DFT results

Task: estimate the optB88-vdW result for Ni₂Cu₃Ru (P3m1).
Answer: net spin moment 0.16 Bohr magnetons per atom

Task: estimate the r²SCAN result for ScLuS₂O₆ClF (Pm).
Answer: maximum phonon frequency at Γ (simulation cell) 1053 cm^-1

Q: What does r²SCAN0 give for SrNbNO2 (I4cm) (-0.5% uniaxial strain along [110])?
A: The theoretical minimum direct energy gap is 4.019 eV, the strain energy Es is 0.275 meV atom⁻¹ and the stress along the uniaxial loading direction (positive for tension) is -1.316 GPa.
Measurements on unstrained SrNbNO2 (alloy, I4/mcm) find a band gap of 1.9 eV (optical absorption edge).

Q: What does HSE06 give for AgNi2VS4 (P-42m) (+2.4% uniaxial strain along [110])?
A: The largest single-site spin moment (m_max) is 0.966 μB, the strain energy Es is 1.504 meV atom⁻¹ and the stress along the uniaxial loading direction (positive for tension) is 0.916 GPa.

Task: estimate the r²SCAN result for Zn₂AuErY₂ (P3̄m1).
Answer: mean atomic volume 22.5 Å3/atom

Q: What does HSE06 give for ordered Mg₀.₂₅Cd₀.₇₅S (R3m)?
A: The cell length a is 4.124 Å, the lattice parameter c is 40.37 Å, the ρ is 4.102 g/cm³, the mean nearest-neighbour distance is 2.510 Å, the distance from magnesium to the closest atom in its first coordination shell is 2.448 Å and the longest Mg–neighbour distance in the first coordination sphere is 2.490 Å.

Q: What does PBEsol give for K2AlInO4 (P2/m) (remark: without LO-TO splitting)?
A: The ω_max(Γ) is 544 cm^-1.

Q: What does Vashishta (force field) give for silicon dioxide (P6₃22) (+2.25% shear deformation between [112̄0] and [11̄00])?
A: The strain energy Es is -0.863 meV atom⁻¹ and the shear stress τ is 0.750 GPa.

Q: What does PBEsol give for orthorhombic lanthanum indate (under uniaxial strain of -1.5% in the [100] direction) (remark: without LO-TO splitting)?
A: The ω_max(Γ) is 598 cm^-1.

Task: estimate the optPBE-vdW result for Co₂SrGe₂ (I4/mmm).
Answer: mean atomic volume 17.9 Å3/atom

Q: What does PBEsol give for rubidium hydrogen sulfide (I4mm)?
A: The mean atomic volume is 28.0 Å3/atom.

Task: estimate the PET-OMat-S (machine-learned potential) result for RhRuZrMg (P4mm) (remark: without LO-TO splitting).
Answer: ω_max(Γ) 318 cm^-1

Task: estimate the r²SCAN0 result for ordered Cd₀.₇₅Mg₀.₂₅Se (I4̄2m).
Answer: theoretical minimum direct energy gap 2.973 eV

Q: What does PBEsol give for Ag5Al (P4/mmm) (+1.5% uniaxial strain along [100])?
A: The theoretical band-gap energy is 0.00 eV.

Task: estimate the SCAN+rVV10 result for AlTaHf₂ (P4/mmm).
Answer: mean atomic volume 18.6 Å3/atom

Q: What does N12 give for RbZnAs (P4/nmm)?
A: The formation energy from the elements is -0.31 eV atom⁻¹.

Task: estimate the r²SCAN result for chalcopyrite zinc tin arsenide.
Answer: min. optical phonon freq. at Γ (imag. as negative) 65.96 cm^-1

Q: What does HISS+SOC give for Cd₅MgS₆ (R3)?
A: The theoretical band-gap energy is 2.99 eV.

Q: What does HISS give for CaZr2Ni2 (I4/mmm)?
A: The bulk modulus B0 is 90 GPa.

Task: estimate the PBEsol result for Co₂Cr (P6₃/mmc) (remark: without LO-TO splitting).
Answer: ω_max(Γ) 345 cm^-1

Q: What does PBEsol+U give for pyrite iron(II) disulfide (P = 10 GPa)?
A: The mean atomic volume is 12.2 Å3/atom.
When FeS2 (Pa-3) at ambient pressure is measured, the volume is 13.25 Å³/atom (diffraction).

Task: estimate the GAM result for CoMnHfGe (F4̄3m).
Answer: bulk modulus B0 190 GPa

Task: estimate the PBEsol result for ScKSe₂ (R3̄m) (lattice fixed to that of KScS₂).
Answer: min. optical phonon freq. at Γ (imag. as negative) 144.8 cm^-1, average high-frequency dielectric constant 7.369, directionally averaged long-wavelength refractive index 2.715 and refractive index difference ne − no -0.564

Q: What does PBEsol give for AlGa₂As₃ (C222)?
A: The longitudinal acoustic velocity (polycrystalline average) is 5.144 km/s, the transverse sound velocity vt of the polycrystalline aggregate is 2.962 km/s and the elastic Debye temperature θD is 345.7 K.

Task: estimate the r²SCAN+rVV10 result for LuBr₂Cl (P1).
Answer: mh* (harmonic average over directions) 1.141 mₑ

Task: estimate the rVV10 result for Sb2SSeTe (P21/m) (+1% biaxial strain in the (010) plane).
Answer: strain energy Es 0.999 meV atom⁻¹ and average in-plane stress (tensile positive) 0.510 GPa

Task: estimate the r²SCAN result for Pd₂InAu (P4/mmm).
Answer: formation energy from the elements -0.42 eV atom⁻¹

Task: estimate the SevenNet-0 (machine-learned potential) result for Sn₃Tl₇ (C2/m) (remark: doubtful: it relaxed to a cell whose proportions differ from the given one's by over 8%).
Answer: bulk modulus B0 29 GPa

Q: What does r²SCAN give for B19 PtV (Pmma) (under uniaxial strain of +4.5% in the [001] direction)?
A: The min. optical phonon freq. at Γ (imag. as negative) is 86.99 cm^-1.

Q: What does PBEsol give for ordered Ta₁.₅Nb₀.₅WRu (Pmm2)?
A: The electronic DOS in a window of about ±0.2 eV centered on the Fermi energy is 0.454 states/eV per atom, the Voigt–Reuss–Hill shear modulus is 107.9 GPa, the E_Hill is 285.1 GPa, the νH is 0.321, the longitudinal acoustic velocity (polycrystalline average) is 5.120 km/s and the transverse sound velocity vt of the polycrystalline aggregate is 2.627 km/s.

Q: What does HSE06 give for Y2Ni2Sn (Immm) (remark: doubtful: it includes the strain energy of another functional's geometry)?
A: The formation energy from the elements is -0.64 eV atom⁻¹.

Task: estimate the r²SCAN result for zinc-blende Si₀.₅Ge₀.₅ (under uniaxial strain of +2.4% in the [001] direction).
Answer: min. optical phonon freq. at Γ (imag. as negative) 408.9 cm^-1